Calculated properties

Calculations on Ta3Ge (space group I-4, No. 82) with r²SCAN+rVV10 yield a cell volume per atom of 17.1 Å^3/atom.
With r²SCAN, we obtain for AgReHf2 (space group P4/mmm, No. 123) a cell volume per atom of 18.6 Å^3/atom.
With r²SCAN, we obtain for Li2Al3 (space group I41/amd) a cell volume per atom of 18.2 Å^3/atom.
With r²SCAN, we obtain for TcTiSb (space group I4/mmm, No. 139) a cell volume per atom of 18.8 Å^3/atom.
With r²SCAN, we obtain for ReBiCs2O6 (space group Fm-3m, No. 225) a cell volume per atom of 16.0 Å^3/atom.
With vdW-DF3-opt2, we obtain for InSCl (space group P2_1/m, No. 11) a cell volume per atom of 24.6 Å^3/atom.
In the lab, GeP (C2/m) shows a volume of 20.75 Å³/atom (90 K, diffraction). Calculations on GeP (space group Fm-3m, No. 225) with PBEsol yield a cell volume per atom of 16.8 Å^3/atom.
Experiment gives TiMgO3 (R-3) a volume of 10.25 Å³/atom (diffraction). With r²SCAN+U, we obtain for orthorhombic perovskite TiMgO3 a cell volume per atom of 9.9 Å^3/atom.
Calculations on Hg3Sb2OF6 (space group C2) with r²SCAN yield a cell volume per atom of 21.7 Å^3/atom.
With r²SCAN, we obtain for Pd2LiH (space group R-3m, No. 166) a cell volume per atom of 11.4 Å^3/atom.
With r²SCAN+rVV10, we obtain for Ga2Fe2S5 (space group P-3m1, No. 164) a cell volume per atom of 18.9 Å^3/atom.
With r²SCAN+rVV10, we obtain for TaHfC2 (space group P4/nmm, No. 129) a cell volume per atom of 11.7 Å^3/atom.
With HSE06, we obtain for Sn2SrP2 (space group R-3m, No. 166) a cell volume per atom of 26.1 Å^3/atom.
With r²SCAN, we obtain for CuInZrO4 (space group R3m) a cell volume per atom of 14.7 Å^3/atom.
With HSE06, we obtain for Cs2LiTaS4 (space group Fddd) a cell volume per atom of 33.6 Å^3/atom.
Calculations on Fe3ZnAl2 (space group C2/m) with r²SCAN yield a cell volume per atom of 12.7 Å^3/atom.
With PBEsol, we obtain for CuBaSb (space group P-6m2, No. 187) a cell volume per atom of 28.0 Å^3/atom.
As measured, ThS2 (Pnma) has a volume of 22.29 Å³/atom (diffraction). With r²SCAN, we obtain for ThS2 (space group P-62m, No. 189) a cell volume per atom of 22.4 Å^3/atom.
Calculations on Pt2AgGa (space group I4/mcm) with r²SCAN yield a cell volume per atom of 15.5 Å^3/atom.
With r²SCAN+rVV10, we obtain for CuNaS (space group Cmcm, No. 63) a cell volume per atom of 21.1 Å^3/atom.
Calculations on Bi2PbTe2 (space group P-3m1, No. 164) with PBEsol yield a cell volume per atom of 33.7 Å^3/atom.
Calculations on PrBO3 (space group Pnma, No. 62) with r²SCAN yield a cell volume per atom of 12.0 Å^3/atom.
Calculations on Ba2AgO3 (space group Immm, No. 71) with r²SCAN yield a cell volume per atom of 18.2 Å^3/atom.
Measurements on InNb3 (Pm-3n) find a volume of 18.64 Å³/atom (diffraction). With r²SCAN, we obtain for InNb3 (space group Fm-3m, No. 225) a cell volume per atom of 18.8 Å^3/atom.